compound & symmetry & case & method & remark & result & observed \\
\hline
Rh2O3(II)-type Al$_{2}$O$_{3}$ & - & - & SevenNet-0 (machine-learned potential) & - & V/N 8.6 Å³ per atom & Al2O3 (R-3c): volume = 8.47 Å³/atom (diffraction) \\
Cu2TlAlSe4 & I-42m & - & PET-OMat-S (machine-learned potential) & without LO-TO splitting & top zone-centre optical mode 351 cm⁻¹ & - \\
stannite-type Cu$_{2}$ZnSiSe$_{4}$ & - & - & PET-MAD-S 1.6 (machine-learned potential) & - & average lattice thermal conductivity at 300 K 4.664 W/m·K; phonon thermal conductivity perpendicular to the c-axis at 300 K 4.689 W/m·K; κ$_{ph}$ ∥ c at 300 K 4.614 W/m·K; average κ$_{L}$ at 300 K (isotopically pure) 4.714 W/m·K & - \\
Fr$_{5}$HF$_{4}$ & I4/m & - & mBEEF & - & ΔE$_{f}$ -2.27 eV atom⁻¹ & - \\
Zr$_{6}$CuSi$_{2}$ & P-62m & - & GGA-PBEsol & - & computed band-gap energy 0.00 eV & - \\
ZnMnP & P4/nmm & - & r²SCAN & - & ΔE$_{f}$ -0.31 eV atom⁻¹ & - \\
ordered GeTe$_{0.5}$Se$_{0.5}$ & Pm & - & GGA-PBEsol & - & volumetric mass density 5.973 g cm⁻³; average nearest-neighbor distance 2.673 angstrom; Te–neighbour distance averaged over the 6 closest atoms 2.917 angstrom; Se–neighbour distance averaged over the 6 closest atoms 2.912 angstrom & - \\
VTiSiC$_{3}$ & P3m1 & - & HISS & - & V/N 11.3 Å³ per atom & - \\
Cs$_{2}$SrCaCl$_{6}$ & Fm-3m & - & LDA & - & average electron effective mass 0.38 m0 & - \\
Lu2IClBr4 & P1 & - & HSE06+D3(BJ) & doubtful & harmonic mean of the directional hole effective masses 1.137 m0 & - \\
PtTa$_{2}$S$_{3}$Se$_{3}$ & P3m1 & - & SCAN+rVV10 & - & ΔE$_{f}$ -0.81 eV atom⁻¹ & - \\
Ca$_{2}$Ge$_{4}$AsP$_{3}$ & Pm & - & rVV10 & - & V/N 22.4 Å³ per atom & - \\
Rb2Au2Se3S & Amm2 & - & mTASK & - & computed band-gap energy 1.72 eV & - \\
AuPS2 & Pm & - & rev-vdW-DF2 & - & average electron effective mass 0.35 m0 & - \\
Ag2CdSiSeTe3 & Cm & -3.6% biaxial strain in the (100) plane & HISS & - & computed minimum direct band gap 1.558 eV; energy relative to the unstrained structure 19.52 meV/atom; mean in-plane stress (negative in compression) -2.869 GPa & - \\
TiWSi$_{2}$C$_{4}$ & P3m1 & - & SG4 & - & density of states within about 0.2 eV of the Fermi energy 0.389 states/eV per atom & - \\
Ni$_{5}$GeSn & P4/mmm & - & TM & - & V/N 12.8 Å³ per atom & - \\
LiCu$_{2}$VS$_{3}$Se & Cm & - & HSEsol & - & bulk modulus B 27 GPa & - \\
B19 WIr & - & +1.6% biaxial strain parallel to (001) & PET-OMat-S (machine-learned potential) & - & lowest optical-branch frequency at the BZ center (negative for an imaginary mode) 92.90 cm⁻¹ & - \\
BaAuSi$_{2}$Ge & I4mm & - & rev-vdW-DF2 & - & density of states within about 0.2 eV of the Fermi energy 0.235 states/eV per atom & - \\
Hf$_{2}$CoN & Cmcm & -1.6% [010] uniaxial strain & HSE & - & density of states within about 0.2 eV of the Fermi energy 0.348 states/eV per atom; energy relative to the unstrained structure 2.860 meV/atom; stress along the uniaxial loading direction (positive for tension) -4.325 GPa & - \\
CaHf$_{2}$Pt$_{3}$ & P4/mmm & - & MACE-MPA-0 (machine-learned potential) & - & elastic stiffness coefficient c$_{44}$ 33.81 GPa; Poisson's ratio (Hill) 0.333; polycrystalline longitudinal sound velocity 3.479 km s⁻¹; polycrystalline transverse sound velocity 1.740 km s⁻¹; Debye temperature derived from elastic moduli 214.2 K & - \\
Ag$_{2}$Al$_{2}$S$_{3}$O & Pc & - & LDA & - & ΔE$_{f}$ -1.16 eV atom⁻¹ & - \\
CaNi$_{2}$AgZn$_{2}$ & P-3m1 & lattice fixed to that of CaAu$_{2}$AgZn$_{2}$ & AM05 & - & density of states within about 0.2 eV of the Fermi energy 0.579 states/eV per atom & - \\